Calculated properties

InP, under biaxial strain of -1% in the (001) plane by PET-OMAD-S+D3(BJ) (machine-learned potential) -> energy relative to the unstrained cell 1.410 meV/atom, mean in-plane stress, positive in tension -0.903 GPa
AgInAsCl (space group P3m1), under biaxial strain of -2% in the (0001) plane by PET-MAD-S 1.6 (machine-learned potential) -> energy relative to the unstrained cell 5.489 meV/atom, mean in-plane stress, positive in tension -1.595 GPa
VZr (space group Pm3̄m), +2.4% axial strain in the [001] direction by DFT-PBEsol -> net moment 0.0 μB per atom
Cu2In2SSe3 (space group C2) by DFT (LDA) -> volume 23 Å³ per atom
Li₄SrSe₂I₂ (space group P4/mmm) by PET-OMat-S (machine-learned potential) -> bulk modulus 22 GPa
CsMnP₃O₉ (space group P6̄c2) by PBE+U -> energy of formation -2.6 eV per atom
HfGeO4 (space group Cmmm), +1.5% uniaxial strain along [010], other dimensions held by HSE06@PBE -> calculated band gap 3.2 eV
SrCaCo₂O₄ (space group I4/mmm) by SevenNet-0 (machine-learned potential) (remark: without LO-TO splitting) -> top optical phonon 399 cm⁻¹
TiCo (space group Pm3̄m), under biaxial strain of -3% in the (001) plane by DFT (LDA) (remark: not the ground state) -> density of states within about 0.2 eV of the Fermi level 1.281 states/eV per atom, mean Fermi velocity 3.071 10⁵ m/s, largest spin moment on one atom 0.000 μB, mean in-plane stress, positive in tension -3.373 GPa
Ba₃HfTi₂O₉ (space group Cmmm) by DFT-PBE -> mean electron mass 0.68 electron masses
WSSe (space group R3m) by revTPSS -> calculated band gap 0.8 eV [experiment: WSSe (R3m): optical gap 1.84 eV (film, 1 layer, photoluminescence band centre)]
WGe2SiO8 (space group C2/m) by DFT (LDA) -> shear modulus (Hill average) 153.8 GPa, Young's modulus (Hill average) 383.7 GPa
Pd2GeSi (space group Pmn21) by DFT-PBEsol -> lattice constant a 3.475 Å, lattice constant b 5.688 Å, lattice constant c 6.155 Å, density 8.559 g/cm³, mean distance to the nearest neighbour 2.462 Å, shortest distance from Si to its first shell of neighbours 2.425 Å
GaAlAs₂ (space group Cm), -1.6% axial strain in the [100] direction by DFT-PBEsol -> longest distance from Al to its first shell of neighbours 2.457 Å, mean transverse strain 0.359 %
Co₂ZrSi₂ (space group I4/mmm), -1.5% axial strain in the [110] direction by DFT-PBEsol (remark: without LO-TO splitting) -> top optical phonon 516 cm⁻¹
tetragonal BaTiO3 (space group P4mm), +1% uniaxial strain along [001] by WC (remark: doubtful) -> mean electron mass 0.64 electron masses [experiment: unstrained BaTiO3 (P4mm): electron mass 6.5 m_e]